First-principles data

According to DFT (PBEsol), InSbF6 (No. 148) has a volume of 16 Å³/atom.
In the lab, C6H5ClN2O2 (Pc) at ambient pressure shows a volume of 11.31 Å³/atom (293 K, diffraction). At the rVV10 level, C6H5ClN2O2 (Pc) (at 0.5 GPa) shows a volume of 10 Å³/atom.